Computed values

r²SCAN predicts that V₂CoPd (P4/mmm) has a volume of 13 Å³ per atom. r²SCAN gives HfZr₃Ru₄ (Pmmm) a volume of 17 Å³ per atom. r2SCAN+U predicts that Ba3Cr(BO3)3 (R-3) has a volume of 13 Å³ per atom. r²SCAN gives KTl₃F₆ (I4/m) a volume of 19 Å³ per atom. r²SCAN gives KN5 (Pnma) a volume of 15 Å³ per atom. r²SCAN gives Sr₄RhPd (C2/c) a volume of 33 Å³ per atom. r2SCAN+rVV10 gives C14H10CdN6Zn (Cccm) a volume of 14 Å³ per atom. r2SCAN+U predicts that SrAmHfTiO₆ (F4̄3m) has a volume of 13 Å³ per atom. r2SCAN+U predicts that UGeO4 (I41/amd) has a volume of 14 Å³ per atom. In the lab, UGeO4 (I41/a) shows a volume of 12.09 Å³/atom (diffraction). r²SCAN gives Nb₂Co₂In (Cmmm) a volume of 16 Å³ per atom. r2SCAN+rVV10 gives C₃₆H₁₂F₄N₄ (P1̄) a volume of 11 Å³ per atom. r2SCAN+rVV10 predicts that Cs2CoCrSe4 (Fddd) has a volume of 32 Å³ per atom.